First-principles data

Q: What does an optimally tuned hybrid with spin-orbit coupling give for beta-BaCu2S2?
A: The computed band gap is 1.61 eV.
In the lab, BaCu2S2 (phase not stated) shows a band gap of 2.3 eV.

Task: estimate the r2SCAN result for the (105) surface of ThAgSn2 in I4/mmm.
Answer: work function 3.96 eV

Task: estimate the r2SCAN result for a (101) slab of monoclinic RbNa2NbO4 in #11 (remark: perhaps lowered by a distortion).
Answer: surface energy 0.37 J/m²

Task: estimate the r2SCAN+rVV10 result for monoclinic Bi3SbTe2 in #15.
Answer: ratio of the second-greatest to the greatest of the three principal plasma energies 0.88, share of sunlight that a flat surface absorbs 14 %, transmittance of daylight through a film 200 nm thick 0.00 %, plasmonic quality −ε1/ε2 at 555 nm 2.12, reflectance at 555 nm 85 % and contrast of the reflectance between polarisations at 555 nm 2 points

Q: What does GW (G0W0 from r2SCAN) give for cristobalite-type PON in #24 (start: r²SCAN)?
A: The computed band gap is 8.12 eV.

Q: What does HSE06 give for monoclinic Cr2F5 in #15?
A: The computed least direct gap is 2.58 eV.

Q: What does r2SCAN give for CsBrO4 in I41/amd?
A: The volume is 20.2 Å³ per atom.
In experiments on it, the volume is 20.42 Å³/atom (diffraction).

Q: What does Boltzmann equation in r2SCAN give for rhombohedral K4BeAs2 in #166?
A: The share of the lattice thermal conductivity that is tunnelling between modes at 300 K by the Boltzmann equation in r2SCAN is 10.09 %, the ratio of the best direction's lattice thermal conductivity to the worst's at 300 K by the Boltzmann equation in r2SCAN is 1.21, the lattice thermal conductivity in its worst direction at 300 K by the Boltzmann equation in r2SCAN is 1.08 W/(m K), the mean width of the phonons, as a share of their frequency, at 300 K by the Boltzmann equation in r2SCAN is 3.48 % and the mean lattice thermal conductivity in r2SCAN at 300 K is 1.2 W/(m K).

Q: What does r2SCAN, Reuss's bound at 300 K give for Hg3BeSe4 in I-42m?
A: The Reuss bulk modulus at 300 K by r2SCAN is 54.5 GPa.

Q: What does HSEsol give for kesterite Ag2ZnGeS4 in #82?
A: The net magnetic moment is 0.00 μB per atom.

Task: estimate the r2SCAN+rVV10 result for Mg3HgO4 in Pmn21.
Answer: shear modulus 37 GPa and Young's modulus 100 GPa

Q: What does r2SCAN give for a (001) slab of tetragonal VCr8 in #139?
A: The work function is 3.67 eV.